Simulation summary

monoclinic TiNbB2 (Pm) was studied in HSE06, where its calculated band gap equals 0.00 eV. Within HSE06, tetragonal Be2ZnHgS4 (P-42m) (-1% biaxial strain in the (001) plane) is found to have a calculated band gap of 2.95 eV. Within HSE03, tetragonal Ta2MoAlN2 (P4/nmm) is found to have a calculated band gap of 0.00 eV. tetragonal LaScZn2 (P4/mmm) was studied in r²SCAN, where its calculated band gap equals 0.00 eV. monoclinic BiSb3Se6 (Pm) was studied in HSE06+D3(BJ), where its calculated band gap equals 0.21 eV. Within HSE06, orthorhombic TaNbPt3 (Cmcm) is found to have a calculated band gap of 0.00 eV. Within HSE06, orthorhombic bismuth niobate (BiNbO4) (Cmc21) (+1.5% uniaxial strain along [010]) is found to have a calculated band gap of 3.71 eV. In experiments on unstrained BiNbO4 (phase not stated), the band gap is 2.6 eV. Ti2Pt2Ni2InAl (P-4m2) (+0.5% uniaxial strain along [001]) was studied in PBEsol, where its calculated band gap equals 0.00 eV. YMn2Si2 (I4/mmm) was studied in HSE06, where its calculated band gap equals 0.00 eV. orthorhombic Ag3Al5 (Amm2) was studied in HSE06, where its calculated band gap equals 0.00 eV. Within LDA, monoclinic Cd2Si2P3Sb (C2) is found to have a calculated band gap of 0.79 eV. trigonal Zr3S3Se2Te (P3m1) was studied in rVV10, where its calculated band gap equals 0.00 eV. Within LDA, triclinic H3BOF4 (P-1) (at 4.5 GPa) is found to have a calculated band gap of 8.16 eV. Within PBEsol, InGa2PAs2 (I-4m2) is found to have a calculated band gap of 0.35 eV. trigonal NbWSSe3 (P3m1) (-1.6% biaxial strain in the (0001) plane) was studied in HSE06+D3(BJ), where its calculated band gap equals 0.00 eV. Within RS-DDH, orthorhombic AlBN2 (Pmc21) (-3.6% biaxial strain in the (100) plane, other dimensions held) is found to have a calculated band gap of 6.53 eV. Ir2CrGaO8 (Immm) was studied in LDA, where its calculated band gap equals 0.00 eV. orthorhombic InGaPBi (P2221) was studied in r²SCAN, where its calculated band gap equals 0.00 eV. Within HSE06, orthorhombic HfCu3Se2S2 (Cmm2) (remark: doubtful: it relaxed to a cell whose proportions differ from the given one's by over 8%) is found to have a calculated band gap of 0.00 eV. Within SCAN, magnesium aluminum oxide spinel (-4.5% uniaxial strain along [111]) is found to have a calculated band gap of 6.07 eV. trigonal silver aluminum diselenide (AgAlSe2) (P3m1) (+1.5% uniaxial strain along [1-100]) was studied in PBE0, where its calculated band gap equals 2.56 eV. In experiments on unstrained AgAlSe2 (I-42d), the band gap is 2.55 eV. CaHOF (R3m) (+0.8% biaxial strain in the (0001) plane) was studied in DD-r2SCANH, where its calculated band gap equals 9.54 eV. Within MS2, tetragonal Cs2PdH2 (I4/mmm) is found to have a calculated band gap of 1.40 eV. tetragonal silver aluminium telluride (AgAlTe2) (I-42d) was studied in HSEsol, where its calculated band gap equals 1.95 eV. Measurements on it find a band gap of 2.27 eV (chalcopyrite, 300 K).